Calculations on AlCuPt2 in #123 (+2.4% uniaxial strain along [001]) with LDA yield a lowest zone-center optical phonon frequency (negative if imaginary) of 89.63 1/cm.
Calculations on AlIn3N6Sc2 in #6 with PBEsol yield an E_form of -0.76 eV per atom.
Calculations on A-type yttrium(III) oxide with PBEsol yield a total (electronic + ionic) dielectric constant of 19.3. In the lab, Y2O3 (cubic, Ia-3) shows a static permittivity of 15.
Calculations on Ba2O6PbSn in #123 with PBE yield a lowest zone-center optical phonon frequency (negative if imaginary) of -127.9 1/cm.
Calculations on rock-salt lead(II) telluride with PBEsol yield a computed energy band gap of 0.61 eV. Experimentally, it has a band gap of 0.19 eV (rock salt, 4 K, earlier experiment).
With r2SCAN, we obtain for O2SnZn in #6 (at 16 GPa) a V/N of 12.5 Å³ per atom.
Calculations on gray As in R-3m with PBEsol+D3(BJ) yield a V/N of 19.9 Å³ per atom. Measurements on it find a volume of 21.30 Å³/atom (4 K, diffraction).
With r2SCAN, we obtain for Ga2SeTe in #160 (+2% biaxial strain in the (0001) plane) a computed lowest direct bandgap of 0.359 eV. Measurements on GaTe0.5Se0.5 (alloy, monoclinic, C2/m) find a band gap of 1.8 eV (nanostructure, photoluminescence).
Calculations on SnTe2 (tin ditelluride) in #164 with vdW-DF-cx yield a DOS within ~0.2 eV of E_F of 0.572 states/eV per atom and a mean Fermi velocity ⟨v_F⟩ of 9.099 10⁵ m/s.
Calculations on PtNiSi2 in P21 (+2% biaxial strain in the (001) plane) with PBEsol yield a DOS within ~0.4 eV of E_F of 0.296 states/eV per atom and a ⟨σ_∥⟩ (tension positive) of 3.661 GPa.
Calculations on LiOH (lithium hydroxide) in #160 (-3% uniaxial strain along [0001]) with PBEsol yield a lowest zone-center optical phonon frequency (negative if imaginary) of 371.8 1/cm and an ε_∞ (isotropic average) of 2.647.
With rev-vdW-DF2, we obtain for ClPW in #187 (at 1 GPa) a DOS within ~0.2 eV of E_F of 0.648 states/eV per atom.
With PBE, we obtain for Fe3Mn2Ni5 in #10 (+3% biaxial strain in the (001) plane, other dimensions held) a magnetic moment per atom of 1.87 μ_B/atom.
With PBEsol, we obtain for CoMnNi6 in #123 a lattice parameter a of 3.486 Å, a cell parameter along the c axis of 7.003 Å, a D_calc of 9.095 g/cm^3, a ⟨d_NN⟩ of 2.448 Å, a minimum first-shell distance around Co of 2.443 Å and a maximum distance from Co to its first-shell neighbors of 2.465 Å.
With PBE, we obtain for hcp cadmium metal in #194 a DOS within ~0.2 eV of E_F of 0.223 states/eV per atom and a mean Fermi velocity ⟨v_F⟩ of 13.39 10⁵ m/s.
Calculations on CsAu3Se2 in P-3m1 (-2.25% biaxial strain in the (10-10) plane) with PBEsol yield a V/N of 29.0 Å³ per atom. Experiment gives unstrained CsAu3Se2 (P-3m1) a volume of 29.64 Å³/atom (diffraction).
Calculations on a 2D sheet of Se4VW (+4% biaxial strain in its plane) with vdW-DF-cx yield an electron work function of 5.60 eV.
With PBEsol, we obtain for HfSe4Zr in #119 (at 4.5 GPa) (remark: without LO-TO splitting) a highest phonon wavenumber at q = 0 (without LO–TO splitting) of 230 1/cm.
Calculations on CrN3TiV in #164 with LDA yield a computed energy band gap of 0.00 eV.
Calculations on La2O3 (lanthanum(III) oxide) in #191 (-1% biaxial strain in the (0001) plane) with MACE-MPA-0 (machine-learned potential) yield a V/N of 22.5 Å³ per atom. Experiment gives unstrained La2O3 (Ia-3) a volume of 18.62 Å³/atom (diffraction).
Calculations on Co2PdPtCu4 in P4mm with SevenNet-0 (machine-learned potential) yield a modulus of rigidity (Hill average) of 45.32 GPa, an isotropic Young's modulus in the Voigt–Reuss–Hill (VRH) scheme of 123.6 GPa, a C11 of 245.8 GPa, a C12 of 89.74 GPa, a C13 of 131.2 GPa and a C33 of 170.9 GPa.
Calculations on MoN4Nb2Zr in #10 with WC yield an E_form of -1.33 eV per atom.
With PET-MAD-S 1.6 (machine-learned potential), we obtain for cubic argentous oxide in #224 (-0.75% uniaxial strain along [110]) a V/N of 18.0 Å³ per atom. In experiments on unstrained Ag2O (Pn-3m), the volume is 17.98 Å³/atom (diffraction).
Calculations on CsCl-type MgPd in Pm-3m with PBEsol (remark: without LO-TO splitting) yield a highest phonon wavenumber at q = 0 (without LO–TO splitting) of 250 1/cm.
With PBEsol, we obtain for C2TaV in #187 a DOS within ~0.2 eV of E_F of 0.570 states/eV per atom, a mean Fermi velocity ⟨v_F⟩ of 4.424 10⁵ m/s, a Drude plasma energy ħω_p averaged over directions of 5.437 eV, an ω_p (basal plane) of 4.684 eV, a Drude plasma energy ħω_p along the c axis of 6.694 eV and a direction-averaged resistivity scaling figure of merit (ρ_0λ) of 8.482 10⁻¹⁶ Ω m².
With PBEsol, we obtain for CdO2Zn in #8 (-2% biaxial strain in the (001) plane) a V/N of 13.7 Å³ per atom.
Calculations on MgSSeZn in #25 (+2% uniaxial strain along [001]) with PET-OMat-S (machine-learned potential) yield an E_strained − E_unstrained of 1.276 meV/atom and a longitudinal stress in uniaxial tension (+) or compression (−) of 0.881 GPa.
Calculations on O8Sn3Zn2 in #12 (at 4.5 GPa) with PBEsol (remark: doubtful) yield a direction-averaged hole mass m_h (harmonic mean) of 2.474 m₀.
With PBE, we obtain for C2N2Nb3Ta in #8 (+2% uniaxial strain along [010]) a DOS within ~0.2 eV of E_F of 0.421 states/eV per atom.
With PBE, we obtain for BaCuO3Sr in #44 (-1% biaxial strain in the (001) plane) a V/N of 16.2 Å³ per atom.
With r2SCAN, we obtain for Ag2Hg in #191 (on the lattice of Ag2Bi) a DOS within ~0.2 eV of E_F of 0.373 states/eV per atom.
Calculations on CrO3 in Ama2 (-1.2% biaxial strain in the (001) plane) with r2SCAN+rVV10 yield a V/N of 13.5 Å³ per atom. In experiments on unstrained CrO3 (Ama2), the volume is 14.71 Å³/atom (diffraction).